Simulation summary

According to r2SCAN+rVV10, Tl2TeS3 in Pnma (remark: without LO-TO splitting) has a top zone-centre optical mode of 345 1/cm. Experimentally, it has a highest zone-centre phonon of 342 cm⁻¹ (far-infrared spectroscopy).